DFT results

With r2SCAN meta-GGA, we obtain for Zr3Pd4Sb4 (space group I-42m, tetragonal) a strongest Raman line of 202 cm-1, a strongest Raman line percent of area of 20, a strongest Raman line efficiency of 2300 ×10⁻⁹ per cm per sr, a total Raman efficiency of 11000 ×10⁻⁹ per cm per sr and a mean electronic permittivity of 17.10.

With r2SCAN meta-GGA, we obtain for X2-Y2SiO5 (space group C2/c) a strongest Raman line of 92 cm-1, a strongest Raman line percent of area of 13, a strongest Raman line efficiency of 26 ×10⁻⁹ per cm per sr, a total Raman efficiency of 210 ×10⁻⁹ per cm per sr and a mean electronic permittivity of 3.30. Experimentally, it has an electronic permittivity of 3.16 (greatest principal value, infrared generalized ellipsometry).

Calculations on Na2ZnGeO4 (space group Pc, monoclinic) with r2SCAN meta-GGA yield a strongest Raman line of 766 cm-1, a strongest Raman line percent of area of 42, a strongest Raman line efficiency of 63 ×10⁻⁹ per cm per sr, a total Raman efficiency of 150 ×10⁻⁹ per cm per sr and a mean electronic permittivity of 2.88.

Calculations on MgZnSnSe4 (space group I-4) with r2SCAN+rVV10 and r2SCAN yield a strongest Raman line of 198 cm-1, a strongest Raman line percent of area of 33, a strongest Raman line efficiency of 3500 ×10⁻⁹ per cm per sr, a total Raman efficiency of 11000 ×10⁻⁹ per cm per sr and a mean electronic permittivity of 6.24.

With r2SCAN meta-GGA, we obtain for 21R-carborundum (space group R3m, rhombohedral) a strongest Raman line of 791 cm-1, a strongest Raman line percent of area of 32, a strongest Raman line efficiency of 47 ×10⁻⁹ per cm per sr, a total Raman efficiency of 150 ×10⁻⁹ per cm per sr and a mean electronic permittivity of 6.60. When SiC (α) is measured, the electronic permittivity is 6.7 (from n squared).

Calculations on BaSrMgP2 (space group Cmc2_1, orthorhombic) with r2SCAN+rVV10 and r2SCAN yield a strongest Raman line of 108 cm-1, a strongest Raman line percent of area of 21, a strongest Raman line efficiency of 490 ×10⁻⁹ per cm per sr, a total Raman efficiency of 2400 ×10⁻⁹ per cm per sr and a mean electronic permittivity of 7.36.

With r2SCAN meta-GGA, we obtain for SrBi2O4 (space group I4_1, tetragonal) a strongest Raman line of 503 cm-1, a strongest Raman line percent of area of 28, a strongest Raman line efficiency of 690 ×10⁻⁹ per cm per sr, a total Raman efficiency of 2500 ×10⁻⁹ per cm per sr and a mean electronic permittivity of 4.56.

With r2SCAN meta-GGA, we obtain for CaAg2GeS4 (space group I222, orthorhombic) a strongest Raman line of 356 cm-1, a strongest Raman line percent of area of 55, a strongest Raman line efficiency of 3500 ×10⁻⁹ per cm per sr, a total Raman efficiency of 6400 ×10⁻⁹ per cm per sr and a mean electronic permittivity of 6.27.

Calculations on MgZrIrAl (space group F-43m, cubic) with r2SCAN meta-GGA yield a strongest Raman line of 252 cm-1, a strongest Raman line percent of area of 76, a strongest Raman line efficiency of 6400 ×10⁻⁹ per cm per sr, a total Raman efficiency of 8500 ×10⁻⁹ per cm per sr and a mean electronic permittivity of 17.48.

Calculations on Cs2Pt3Se4 (space group Fmmm, orthorhombic) with r2SCAN+rVV10 and r2SCAN yield a strongest Raman line of 239 cm-1, a strongest Raman line percent of area of 30, a strongest Raman line efficiency of 1100 ×10⁻⁹ per cm per sr, a total Raman efficiency of 3800 ×10⁻⁹ per cm per sr and a mean electronic permittivity of 6.56.

Calculations on FeSi4P4 (space group P1, triclinic) with r2SCAN meta-GGA yield a strongest Raman line of 312 cm-1, a strongest Raman line percent of area of 10, a strongest Raman line efficiency of 1400 ×10⁻⁹ per cm per sr, a total Raman efficiency of 13000 ×10⁻⁹ per cm per sr and a mean electronic permittivity of 14.65.

With r2SCAN meta-GGA, we obtain for y-YDS a strongest Raman line of 915 cm-1, a strongest Raman line percent of area of 18, a strongest Raman line efficiency of 28 ×10⁻⁹ per cm per sr, a total Raman efficiency of 150 ×10⁻⁹ per cm per sr and a mean electronic permittivity of 3.10.